Ga<sub>2</sub>CuPd<sub>2</sub>Y (space group P-3m1) was studied in PET-OMat-S (machine-learned potential) (remark: without LO-TO splitting), where its highest-frequency Γ mode without LO–TO splitting equals 212 cm⁻¹. When unstrained TaAl3 (I4/mmm) is measured, the volume is 15.75 Å³/atom (293 K, diffraction). D022 TaAl3 (space group I4/mmm) (-1.5% biaxial strain in the (100) plane) was studied in GGA-PBEsol, where its volume per atom equals 15.3 Å3/atom. Within GGA-PBEsol, Pd<sub>3</sub>CaB (space group P4mm) (remark: without LO-TO splitting) is found to have a highest-frequency Γ mode without LO–TO splitting of 532 cm⁻¹. MgLaNi2Ga2 (space group P-3m1) was studied in r²SCAN, where its ρ<sub>0λ</sub> along c equals 19.80 10⁻¹⁶ Ω m². Al<sub>2</sub>Mg<sub>3</sub>O<sub>6</sub> (space group R3m) was studied in GGA-PBEsol, where its harmonic mean of the directional hole effective masses equals 3.004 mₑ, its G<sub>VRH</sub> equals 54.28 GPa, its VRH Young's modulus equals 146.2 GPa, its c<sub>11</sub> equals 237.3 GPa and its c<sub>12</sub> equals 147.6 GPa. Within PET-MAD-S 1.6 (machine-learned potential), SnAg<sub>2</sub>MgTe<sub>4</sub> (space group I-4) is found to have a volume per atom of 33.6 Å3/atom. Experiment gives UNI (P4/nmm) a = 3.99, c = 9.2 Å. Within rVV10, UNI (space group P4/nmm) is found to have a mass density of 8.566 g/cm^3, an average distance from each atom to its closest neighbor of 2.669 Å, a unit cell dimension a of 3.947 Å, a unit cell dimension c of 9.432 Å and an average nearest-neighbor distance at the 4-coordinate U site of 2.285 Å. Lu<sub>2</sub>YF<sub>3</sub>Br<sub>6</sub> (space group C2/m) (-0.5% uniaxial strain parallel to [001]) was studied in r²SCAN+SOC, where its computed lowest direct bandgap equals 4.313 eV. Within GGA-PBEsol, NbTi<sub>3</sub>N<sub>2</sub> (space group Imm2) is found to have a K<sub>0</sub> of 204 GPa. Cd<sub>2</sub>GeSe<sub>4</sub> (space group I-42m) (biaxially strained by +2.4% in the (001) plane) was studied in CAM-B3LYP+SOC, where its computed lowest direct bandgap equals 4.562 eV. ordered Sn<sub>0.2</sub>Si<sub>0.8</sub>C (space group P3m1) was studied in GGA-PBEsol (remark: without LO-TO splitting), where its highest-frequency Γ mode without LO–TO splitting equals 917 cm⁻¹. Within EAM (force field), Ag<sub>2</sub>CuPt (space group P4mm) (remark: doubtful: it relaxed to a cell whose proportions differ from the given one's by over 8%) is found to have a lowest q = 0 optical phonon frequency ν<sub>opt</sub> (minus sign if imaginary) of 74.74 cm⁻¹. La5P4As (space group Immm) was studied in GGA-PBEsol, where its heat of formation equals -1.55 eV per atom. BiAuRbCs (space group Ama2) was studied in PET-OMAD-S (machine-learned potential), where its heat of formation equals -0.39 eV per atom. Within HSE06+D3, NBrCl (space group P-1) (biaxially strained by +1.6% in the (100) plane) is found to have a computed lowest direct bandgap of 3.263 eV. KRbCsAt<sub>3</sub> (space group C2/m) was studied in HSE, where its mass density equals 4.394 g/cm^3, its average distance from each atom to its closest neighbor equals 3.771 Å, its unit cell dimension a equals 28.16 Å, its cell length b equals 5.399 Å, its unit cell dimension c equals 9.355 Å and its interaxial angle β in the conventional cell equals 109.4 degrees. Within HSE, CoNb<sub>2</sub> (space group I4/mcm) (remark: without LO-TO splitting) is found to have a highest-frequency Γ mode without LO–TO splitting of 318 cm⁻¹. Sr<sub>3</sub>AsFBr<sub>2</sub> (space group P4/mmm) was studied in GGA-PBEsol (remark: without LO-TO splitting), where its highest-frequency Γ mode without LO–TO splitting equals 195 cm⁻¹. CdInGaTe2S2 (space group P1) was studied in GGA-PBEsol (remark: without LO-TO splitting), where its highest-frequency Γ mode without LO–TO splitting equals 320 cm⁻¹. Within SevenNet-0 (machine-learned potential), GaNb (space group Cmcm) (biaxially strained by -0.5% in the (010) plane) is found to have a lowest q = 0 optical phonon frequency ν<sub>opt</sub> (minus sign if imaginary) of 54.22 cm⁻¹. ordered LiInS<sub>1.5</sub>Se<sub>0.5</sub> (space group C2) was studied in PET-MAD-S 1.6 (machine-learned potential), where its heat of formation equals -1.13 eV per atom. As measured, unstrained CuScO2 (P63/mmc) has a volume of 12.79 Å³/atom (250 K, diffraction). 2H-CuScO<sub>2</sub> (space group P6<sub>3</sub>/mmc) (-2% uniaxial strain parallel to [1-100]) was studied in r²SCAN+D3(BJ)-ATM, where its volume per atom equals 12.5 Å3/atom. TaTlK<sub>2</sub>Se<sub>4</sub> (space group I-42m) was studied in r²SCAN, where its static dielectric constant equals 12.4. AlB<sub>2</sub>N<sub>2</sub>P (space group I-4m2) was studied in r²SCAN (remark: without LO-TO splitting), where its highest-frequency Γ mode without LO–TO splitting equals 957 cm⁻¹.